WPtCd in P4/nmm; MACE-MPA-0 (machine-learned potential); volume per atom 17.1 Å³/atom
SrMn₂Sb₂ in P3̄m1; LDA (remark: not the ground state; doubtful); volume per atom 23.0 Å³/atom
WNb3C3 in R3m; HSE12s; volume per atom 11.9 Å³/atom
hexagonal ZrO in P6̄2m, +0.8% strain applied along the [11̄00] axis; PET-MAD-S 1.6 (machine-learned potential); volume per atom 13.0 Å³/atom [measured: unstrained ZrO (Fm-3m): volume = 12.33 Å³/atom (diffraction)]
MgZrZn in P4/nmm; SOGGA11; volume per atom 20.8 Å³/atom
Ca₂ZrFeO₆ in Fm3̄m; PBEsol (remark: doubtful); volume per atom 11.6 Å³/atom
β1-Cu₃Al in Fm3̄m, -1.5% strain applied along the [111] axis; PET-OMat-S (machine-learned potential); volume per atom 12.3 Å³/atom
rhombohedral GeTe; r²SCAN; volume per atom 28.0 Å³/atom [measured: GeTe (Fm-3m): volume = 27.27 Å³/atom (diffraction)]